DFT results

MnCuGa (P63/mmc) by HSE06 (remark: doubtful) → cell volume per atom 15 Å^3/atom
AgZn (I4₁/amd) by MACE-MPA-0 (machine-learned potential) → cell volume per atom 16 Å^3/atom [measured: AgZn (Pm-3m): volume 15.72 Å³/atom (diffraction)]
Ir₃TiO₈ (R3̄) by GGA-PBEsol → cell volume per atom 10 Å^3/atom
Pb2O3 (P21/c), at 16 GPa by r²SCAN → cell volume per atom 14 Å^3/atom [measured: Pb2O3 (P21/c) at ambient pressure: volume 15.28 Å³/atom (diffraction)]